First-principles data

## MgPbS$_{2}$ in No. 160, at a pressure of 8 GPa
SevenNet-0 (machine-learned potential) results
volume: 24.3 Å³ per atom

## AlAsB$_{2}$P$_{2}$ in No. 156, -1.2% [0001] uniaxial strain
DFT (PBEsol) results
volume: 14.9 Å³ per atom

## Zn2SSe in F-43m
MACE-MPA-0 (machine-learned potential) results
volume: 22.0 Å³ per atom

## GeNi$_{3}$Si$_{3}$Ta in No. 6
DFT (PBEsol) results
volume: 13.2 Å³ per atom

## Cu3Au-type NaPb$_{3}$
r2SCAN meta-GGA results
volume: 29.2 Å³ per atom
observed: volume = 29.13 Å³/atom (diffraction)

## gamma-TiAl in P4/mmm
optB88-vdW results
volume: 16.1 Å³ per atom

## CoMn3Te4 in P-3m1
PET-OMat-S (machine-learned potential) results
remark: not the ground state
volume: 21.6 Å³ per atom

## BaBr$_{2}$ClCs in No. 123
DFT-LDA results
volume: 43.2 Å³ per atom